Simulation summary

* cubic Fe2Hf in #227, using the HfMo2 cell parameters: DFT-PBEsol lowest ω_opt(Γ) (< 0 if imaginary) 79.21 cm-1
* cubic SnTi3 in #221: PBEsol+DMFT largest lasting magnetic moment of any d shell in the paramagnetic regime 0.370 Bohr magnetons, max. d-shell μ_inst 1.698 Bohr magnetons, mass enhancement m*/m 1.345
* monoclinic AlIn5P6 in #6: DFT-HSE06 theoretical Eg 1.75 eV
* rhombohedral Pb4S5Zn in #166: DFT-r2SCAN enthalpy of formation -0.62 eV per atom
* hexagonal Sb2Te in P-3m1: rVV10 mean atomic volume 33.9 A^3/atom
* monoclinic MnO4 in #10, (010)-layered antiferromagnetic order: TM density of states N(E) averaged over approximately EF ± 0.4 eV 0.633 states/eV per atom, largest local magnetic moment (spin contribution) 1.680 Bohr magnetons
* hexagonal RuSeTeZr6 in #174: DFT-HSE06 theoretical Eg 0.00 eV
* cubic Cl3CsGa in #225: DFT-PBEsol mean atomic volume 27.7 A^3/atom
* VFe8 in I4/mmm: MACE-MPA-0 (machine-learned potential) mean atomic volume 12.0 A^3/atom
* monoclinic Co4FeNi8 in #12, 4 GPa: DFT-r2SCAN mean atomic volume 10.5 A^3/atom
* LiCu2TaSeS3 in Ima2: MACE-MPA-0 (machine-learned potential) shear modulus (VRH average) 13.44 GPa, Hill-averaged Young's modulus 33.84 GPa, max. Γ phonon freq. (computed cell) 409.1 cm-1, energy relative to the Cm ordering 0.122 meV/atom, Poisson's ratio (Voigt–Reuss–Hill average) 0.259, longitudinal acoustic velocity (polycrystalline average) 3.142 km s⁻¹
* Y2Ni3TlGe4 in P-4m2: DFT-PBEsol (remark: without LO-TO splitting) highest-frequency Γ mode without LO–TO splitting 297 cm-1
* hexagonal Fe3SnTe2 in #194: r2SCAN+rVV10 total magnetic moment per atom 1.24 μB/atom
* CoPdAu2In in P3m1, +2% uniaxial strain along [0001]: DFT-r2SCAN average lateral strain -0.790 %
* FeMn2Te4 in C2/m: DFT-r2SCAN density of states N(E) averaged over approximately EF ± 0.2 eV 0.474 states/eV per atom, spin polarization ratio near the Fermi energy 22.88 %, largest local magnetic moment (spin contribution) 3.782 Bohr magnetons
* rhombohedral ordered Mg0.2Cd0.8S0.8Te0.2 in #160: DFT-r2SCAN mean atomic volume 26.6 A^3/atom
* hexagonal AlAu2 in #194: DFT (LDA) density of states N(E) averaged over approximately EF ± 0.2 eV 0.238 states/eV per atom
* triclinic O8P2Pd3 in #2: MACE-MPA-0 (machine-learned potential) shear modulus (VRH average) 22.45 GPa, Hill-averaged Young's modulus 57.43 GPa, Poisson's ratio (Voigt–Reuss–Hill average) 0.279, longitudinal acoustic velocity (polycrystalline average) 4.065 km s⁻¹, polycrystalline transverse sound velocity 2.250 km s⁻¹, θD^el 304.9 K
* Sn3Si in I-42d: AM05 enthalpy of formation 0.14 eV per atom
* V2CrRuN4 in P3m1, -3.6% uniaxial strain along [1-100], other dimensions held: r2SCAN-L density of states N(E) averaged over approximately EF ± 0.2 eV 0.594 states/eV per atom
* tetragonal AsO8VY2 in #82: DFT-r2SCAN lattice constant a 5.020 Å, cell length c 11.20 Å, ρ 5.081 g/cm3, mean NN distance 1.822 Å
* Cu3AsS4 in Pmn21: DFT-PBEsol lattice constant a 7.334 Å, unit cell dimension b 6.362 Å, cell length c 6.087 Å, ρ 4.604 g/cm3, mean NN distance 2.248 Å; vs experiment: a = 7.399, b = 6.428, c = 6.145 Å (single crystal, 293 K, single-crystal XRD, on the paper's own axes), density = 4.37 g/cm³ (enargite)
* CrGe2 in P6222: DFT-r2SCAN hole effective mass mh* harmonically averaged over directions 1.371 m0
* cubic Cd6O8Ti in #225, 4 GPa: LC-ωPBE theoretical Eg 6.99 eV